compound	symmetry	system	expt.	functional	remark	result
V₂FeO₄	Fd-3m	-	-	optB88-vdW	-	calculated band gap E_g 0.00 eV
dicalcium ferrite	Pnma	-	a = 5.429, b = 14.771, c = 5.559 Å (diffraction, on the paper's own axes)	HSEsol	-	a-axis length 5.388 Å; cell parameter along the b axis 14.546 Å; lattice parameter c 5.539 Å
InCsTe₂	C2/c	-	-	revPBE+D3	it relaxed far from the starting structure	a-axis length 12.382 Å; cell parameter along the b axis 12.382 Å; lattice parameter c 17.687 Å; unit cell parameter beta 95.28 degrees
pyrope (Al₂Mg₃Si₃O₁₂)	-	-	C44 90 GPa (pyrope, garnet, single crystal, 298 K)	rVV10	-	C33 274 GPa; C44 82.3 GPa; C66 82.3 GPa
rock-salt NbC	Fm-3m	-	bulk modulus 300 GPa (ultrasonic)	r²SCANh	-	bulk elastic modulus 323 GPa
kagome-staircase nickel orthovanadate	-	-	-	revPBE+D3	D3 may have made this false; in its own antiferromagnetic order	magnetic moment per atom 0.00 μB/atom
Ni2Si	Pnma	-	-	vdW-DF2	it relaxed far from the starting structure	C33 249 GPa; C44 52.1 GPa; C66 76.1 GPa
MnAl2O4 spinel	Fd-3m	-	formation enthalpy -501.4 kcal/mol (spinel, 298 K)	vdW-DF3-opt2	-	heat of formation -2.76 eV atom⁻¹
titanium beryllide	I4/mmm	-	-	optB88-vdW	-	volume 8.5 Å3/atom
CaSnO3	Pnma	-	-	HSE06+D3	-	heat of formation -2.45 eV atom⁻¹
Rb₄GeP₄S₁₂	C2/c	-	volume 27.35 Å³/atom (293 K, diffraction)	r²SCANh	-	volume 28.4 Å3/atom
MnP-type iridium monosilicide	-	-	a = 5.558, b = 3.211, c = 6.273 Å (diffraction, on the paper's own axes)	PBEsol	-	a-axis length 5.532 Å; cell parameter along the b axis 3.229 Å; lattice parameter c 6.266 Å
CaSi₂B₂O₈	Pnma	-	-	HSE06+D3	-	high-frequency dielectric constant 2.64
RbTi2(PO4)3	R-3c	-	-	PBE+D3	-	shear modulus (isotropic average) 57.1 GPa; orientation-averaged Young's modulus 147 GPa; ν (polycrystalline) 0.289; C11 162 GPa; C12 66.0 GPa; C13 101 GPa
cubic mercury telluride	F-43m	-	shear modulus 14.6 GPa (290 K, Hill average from single-crystal stiffnesses), Young's modulus 39.4 GPa (290 K, Hill average from single-crystal stiffnesses), Poisson's ratio 0.35 (290 K, Hill average from single-crystal stiffnesses), C11 54.8 GPa (zincblende, 290 K), C12 36.6 GPa (cubic)	vdW-DF-cx	-	shear modulus (isotropic average) 12.2 GPa; orientation-averaged Young's modulus 33.3 GPa; ν (polycrystalline) 0.362; C11 49.1 GPa; C12 35.9 GPa; C13 35.9 GPa
orthorhombic chrome carbide	-	-	-	B3LYP	in its own antiferromagnetic order	magnetic moment per atom 0.00 μB/atom
sodium hexatitanate	C2/m	-	volume 12.20 Å³/atom (diffraction)	PBE	-	volume 12.5 Å3/atom
spessartine (Al₂Mn₃Si₃O₁₂)	-	-	C44 95.2 GPa (spessartite, garnet, single crystal, 298 K, 95 mol% spessartite)	PBE+U	-	C33 272 GPa; C44 82.1 GPa; C66 82.1 GPa
tetragonal TlInTe2	I4/mcm	on the r2SCAN+rVV10 structure	band gap 0.86 eV (indirect)	r²SCANh	-	calculated band gap E_g 1.12 eV
HoPt2	Fd-3m	-	volume 18.19 Å³/atom (diffraction)	optB88-vdW	-	volume 18.8 Å3/atom
manganese phosphorus trisulfide	C2/m	-	-	r²SCAN+D4	in its own antiferromagnetic order	magnetic moment per atom 0.00 μB/atom
Cr₂Ca₃Si₃O₁₂	Ia-3d	-	C44 84 GPa (uvarovite, garnet, single crystal, 298 K)	PBE+D3	-	C33 289 GPa; C44 79.1 GPa; C66 79.1 GPa
InHg₇S₆Cl₅	P-1	-	-	PBE	-	heat of formation -0.47 eV atom⁻¹
matlockite-type barium fluorochloride	P4/nmm	-	C33 65.6 GPa (sound velocities), C44 20.4 GPa (sound velocities), C66 23.8 GPa (sound velocities)	rVV10	-	C33 69.1 GPa; C44 20.1 GPa; C66 25.5 GPa
SiI4	Pa-3	-	a = 11.99 Å (cubic, X-ray diffraction)	rVV10	-	a-axis length 11.801 Å
empressite (AgTe)	-	geometry optimized at the r²SCAN+rVV10 level	band gap 0.73 eV (orthorhombic)	HISS	-	calculated band gap E_g 1.07 eV
EuK₂GeSe₅	P2₁/c	-	-	BLYP	it relaxed far from the starting structure	heat of formation -1.06 eV atom⁻¹
xenotime erbium phosphate	-	-	-	PBE0	-	highest zone-centre mode frequency (LO/TO splitting included) 1209 cm-1
wolframite-type magnesium tungstate	P2/c	at the r2SCAN geometry	-	AFQMC	-	energy required to separate the solid into free neutral atoms 6.15 eV atom⁻¹
W₅B₂₁	P6₃/m	-	-	revPBE	-	heat of formation -0.23 eV atom⁻¹
Tb4GaSbS9	Aea2	on the r2SCAN structure	band gap 2.44 eV (orthorhombic)	DD-RSH-CAM	4f levels left out	calculated band gap E_g 3.35 eV
orthorhombic Fe₂CuS₃	-	-	-	revTPSS	-	heat of formation -0.25 eV atom⁻¹